DFT results

According to r2SCAN, CoGaMnV in P$\bar{4}$3m, No. 215 has a saturation magnetic polarisation J$_s$ of 0.012 T and a spin polarization at the Fermi level of -70 %. Experiment gives CoGaMnV (alloy, Fm-3m) a saturation moment per atom of 0.0925 μB (5 K, magnetization).